Computed values

Fe3Ni2 [#123] by PBEsol => a-axis length 2.443 Å, cell parameter along the c axis 18.11 Å, density ρ 8.754 g/cm³, mean nearest-neighbour (NN) spacing 2.443 Å, minimum distance from Fe to its nearest neighbors 2.443 Å, first-shell Fe bond distance (max.) 2.582 Å
Lu3Mn3Ga2Si [#174], biaxially strained by -2% in the (0001) plane by PBEsol => a-axis length 6.539 Å, cell parameter along the c axis 4.109 Å, density ρ 9.356 g/cm³, mean nearest-neighbour (NN) spacing 2.641 Å, minimum distance from Lu to its nearest neighbors 2.813 Å, first-shell Lu bond distance (max.) 3.392 Å
IrIn6Si2O8 [#225] by PBE => a-axis length 10.14 Å, density ρ 6.778 g/cm³, mean nearest-neighbour (NN) spacing 1.990 Å, minimum distance from In to its nearest neighbors 2.415 Å, first-shell In bond distance (max.) 2.544 Å
Nb2Cr2CN [#99] by PBEsol => a-axis length 3.037 Å, cell parameter along the c axis 7.214 Å, density ρ 7.882 g/cm³, mean nearest-neighbour (NN) spacing 2.041 Å
Ni10Zn3Si3 [Amm2], +1.5% biaxial strain in the (010) plane by PBEsol => a-axis length 7.475 Å, length of lattice vector b 6.219 Å, cell parameter along the c axis 7.575 Å, density ρ 8.180 g/cm³, mean nearest-neighbour (NN) spacing 2.350 Å, minimum distance from Ni to its nearest neighbors 2.282 Å
ordered Ga0.5Al0.5As0.5Sb0.5 [#160], uniaxial strain ∥ [0001]: +1% by PBEsol => a-axis length 4.164 Å, cell parameter along the c axis 20.71 Å, density ρ 4.700 g/cm³, mean nearest-neighbour (NN) spacing 2.521 Å, minimum distance from As to its nearest neighbors 2.484 Å, first-shell As bond distance (max.) 2.521 Å
WMo2C3 [#187], pressurized to 9 GPa by PBEsol => a-axis length 2.870 Å, cell parameter along the c axis 8.390 Å, density ρ 11.43 g/cm³, mean nearest-neighbour (NN) spacing 2.167 Å, minimum distance from W to its nearest neighbors 2.172 Å, first-shell W bond distance (max.) 2.172 Å
open-framework Si (Si24) [Cmcm] by PBEsol => a-axis length 3.825 Å, length of lattice vector b 10.70 Å, cell parameter along the c axis 12.65 Å, density ρ 2.163 g/cm³, mean nearest-neighbour (NN) spacing 2.339 Å [measured: a = 3.818, b = 10.692, c = 12.637 Å (powder X-ray diffraction, on the paper's own axes), density = 2.163 g/cm³ (Si24)]
CsTlSnF6 [#156] by PBE => a-axis length 6.339 Å, cell parameter along the c axis 5.595 Å, density ρ 4.861 g/cm³, mean nearest-neighbour (NN) spacing 2.212 Å
SnSiC2 [P3m1], -3% uniaxial strain along [1-100] by PBEsol => a-axis length 3.254 Å, cell parameter along the c axis 16.46 Å, density ρ 5.531 g/cm³, mean nearest-neighbour (NN) spacing 1.952 Å, minimum distance from Sn to its nearest neighbors 2.081 Å, first-shell Sn bond distance (max.) 2.196 Å
In3GaAs4 [Amm2], at 6 GPa by PBE => a-axis length 4.162 Å, length of lattice vector b 8.344 Å, cell parameter along the c axis 11.80 Å, density ρ 5.787 g/cm³, mean nearest-neighbour (NN) spacing 2.510 Å, minimum distance from In to its nearest neighbors 2.563 Å
HfZrNb3CN4 [#44] by PBE => a-axis length 3.180 Å, length of lattice vector b 4.463 Å, cell parameter along the c axis 16.04 Å, density ρ 8.995 g/cm³, mean nearest-neighbour (NN) spacing 2.223 Å, minimum distance from C to its nearest neighbors 2.232 Å
InAl5P2As4 [#25] by PBEsol => a-axis length 4.008 Å, length of lattice vector b 4.017 Å, cell parameter along the c axis 17.03 Å, density ρ 3.702 g/cm³, mean nearest-neighbour (NN) spacing 2.437 Å
LiNbO3 (lithium niobate) [#14], uniaxial strain ∥ [010]: +2% by PBEsol => a-axis length 6.120 Å, length of lattice vector b 8.351 Å, cell parameter along the c axis 9.374 Å, density ρ 4.099 g/cm³, mean nearest-neighbour (NN) spacing 1.906 Å, minimum distance from Li to its nearest neighbors 1.907 Å [measured: unstrained LiNbO3 (trigonal, R3c): density = 4.64 g/cm³ (X-ray density)]
Ge3SSeTe [#156] by PBE => a-axis length 4.010 Å, cell parameter along the c axis 10.42 Å, density ρ 5.226 g/cm³, mean nearest-neighbour (NN) spacing 2.695 Å, minimum distance from Se to its nearest neighbors 2.682 Å, first-shell Se bond distance (max.) 3.119 Å
HfTi2VO8 [#65], biaxially strained by -0.8% in the (010) plane by LDA => a-axis length 6.432 Å, length of lattice vector b 6.522 Å, cell parameter along the c axis 5.884 Å, density ρ 6.097 g/cm³, mean nearest-neighbour (NN) spacing 1.919 Å, minimum distance from V to its nearest neighbors 1.870 Å
LiNbO3-type TiFeO3, biaxially strained by +1.5% in the (0001) plane by PBEsol => a-axis length 5.114 Å, cell parameter along the c axis 13.58 Å, density ρ 4.916 g/cm³, mean nearest-neighbour (NN) spacing 1.929 Å, minimum distance from Fe to its nearest neighbors 2.032 Å, first-shell Fe bond distance (max.) 2.137 Å [measured: unstrained TiFeO3 (LiNbO3-type, R3c): a = 5.124, c = 13.733 Å (natural grains in shocked meteorite, electron diffraction); unstrained TiFeO3 (wangdaodeite (LiNbO3 type), R3c): density = 4.9 g/cm³]
Pd3Pt3Si2 [#47] by PBEsol => a-axis length 3.838 Å, length of lattice vector b 3.885 Å, cell parameter along the c axis 7.583 Å, density ρ 14.11 g/cm³, mean nearest-neighbour (NN) spacing 2.694 Å
FeCo3PtNi3 [#115] by PBEsol => a-axis length 3.574 Å, cell parameter along the c axis 6.975 Å, density ρ 11.25 g/cm³, mean nearest-neighbour (NN) spacing 2.473 Å
NbWSi4 [#12] by PBE => a-axis length 8.670 Å, length of lattice vector b 3.255 Å, cell parameter along the c axis 6.517 Å, density ρ 7.577 g/cm³, mean nearest-neighbour (NN) spacing 2.651 Å, angle between the a and c axes of the conventional cell 112.0 deg
MnTi2SnO6 [#146], biaxially strained by +1.5% in the (0001) plane by PBEsol => a-axis length 5.315 Å, cell parameter along the c axis 14.40 Å, density ρ 5.167 g/cm³, mean nearest-neighbour (NN) spacing 1.971 Å, minimum distance from Sn to its nearest neighbors 2.384 Å, first-shell Sn bond distance (max.) 2.484 Å
MgSiO3 [R3c], -1.6% uniaxial strain along [1-100] by PBEsol => a-axis length 4.794 Å, cell parameter along the c axis 12.47 Å, density ρ 3.991 g/cm³, mean nearest-neighbour (NN) spacing 1.803 Å, minimum distance from Si to its nearest neighbors 1.753 Å, first-shell Si bond distance (max.) 1.870 Å [measured: unstrained MgSiO3 (high clinoenstatite (triclinic)): density = 3.075 g/cm³ (298 K)]
ordered MnHg0.5Cd0.5 [#225], uniaxial strain ∥ [111]: -1.2% by PBE => a-axis length 6.569 Å, density ρ 9.909 g/cm³, mean nearest-neighbour (NN) spacing 2.818 Å, minimum distance from Mn to its nearest neighbors 2.818 Å, first-shell Mn bond distance (max.) 2.853 Å, average transverse strain 0.204 %
MgCdZnTe3 [#156], biaxially strained by +1% in the (0001) plane by PBE => a-axis length 4.589 Å, cell parameter along the c axis 11.12 Å, density ρ 4.789 g/cm³, mean nearest-neighbour (NN) spacing 2.767 Å, minimum distance from Mg to its nearest neighbors 2.810 Å, first-shell Mg bond distance (max.) 2.814 Å
MnVN2Br2 [#187], biaxially strained by -0.75% in the (0001) plane by rev-vdW-DF2 => a-axis length 3.290 Å, cell parameter along the c axis 10.88 Å, density ρ 4.779 g/cm³, mean nearest-neighbour (NN) spacing 2.128 Å, minimum distance from Br to its nearest neighbors 2.600 Å, first-shell Br bond distance (max.) 2.600 Å
GdNi5 [#191], uniaxial strain ∥ [11-20]: -3% by PBEsol => a-axis length 4.834 Å, cell parameter along the c axis 3.926 Å, density ρ 9.630 g/cm³, mean nearest-neighbour (NN) spacing 2.435 Å, minimum distance from Ni to its nearest neighbors 2.340 Å, first-shell Ni bond distance (max.) 2.425 Å [measured: unstrained GdNi5 (CaCu5 type, P6/mmm): density = 9.07 g/cm³ (X-ray density from lattice constants); unstrained GdNi5 (P6/mmm): a = 4.9, c = 3.97 Å (diffraction)]
ordered Hf0.5Zr0.25Ti0.25O2 [#121] by PBEsol => a-axis length 4.996 Å, cell parameter along the c axis 10.34 Å, density ρ 8.034 g/cm³, mean nearest-neighbour (NN) spacing 1.972 Å
YSc2AlN4 [#8] by PBEsol => a-axis length 10.51 Å, length of lattice vector b 3.158 Å, cell parameter along the c axis 5.558 Å, density ρ 4.767 g/cm³, mean nearest-neighbour (NN) spacing 2.159 Å, angle between the a and c axes of the conventional cell 98.71 deg
FeOCl (iron oxychloride) [#13], uniaxial strain ∥ [100]: -1.5% by rVV10 => a-axis length 3.359 Å, length of lattice vector b 7.839 Å, cell parameter along the c axis 4.939 Å, density ρ 3.679 g/cm³, mean nearest-neighbour (NN) spacing 2.068 Å, minimum distance from Cl to its nearest neighbors 2.365 Å [measured: unstrained FeOCl (Pmmn): density = 3.606 g/cm³ (single crystal, X-ray density)]
ordered Cd0.5Zn0.5S0.5Se0.5 [#25], uniaxial strain ∥ [010]: +1.2% by PBEsol => a-axis length 4.004 Å, length of lattice vector b 4.102 Å, cell parameter along the c axis 5.740 Å, density ρ 5.087 g/cm³, mean nearest-neighbour (NN) spacing 2.423 Å, minimum distance from Zn to its nearest neighbors 2.357 Å
RbLuSe2 [#166], uniaxial strain ∥ [0001]: +3% by PBE => a-axis length 4.140 Å, cell parameter along the c axis 24.65 Å, density ρ 5.695 g/cm³, mean nearest-neighbour (NN) spacing 3.014 Å, minimum distance from Lu to its nearest neighbors 2.854 Å, first-shell Lu bond distance (max.) 2.854 Å [measured: unstrained RbLuSe2 (R-3m): a = 4.129, c = 23.614 Å (153 K, X-ray diffraction)]
Sb2Te3 (antimony telluride) [#166], biaxially strained by -2% in the (0001) plane by PBE+D3(BJ) => a-axis length 4.189 Å, cell parameter along the c axis 30.46 Å, density ρ 6.740 g/cm³, mean nearest-neighbour (NN) spacing 3.017 Å, minimum distance from Te to its nearest neighbors 2.988 Å, first-shell Te bond distance (max.) 3.135 Å [measured: unstrained Sb2Te3 (R-3m): density = 6.5 g/cm³ (300 K); unstrained Sb2Te3 (trigonal, R-3m): a = 4.252 Å]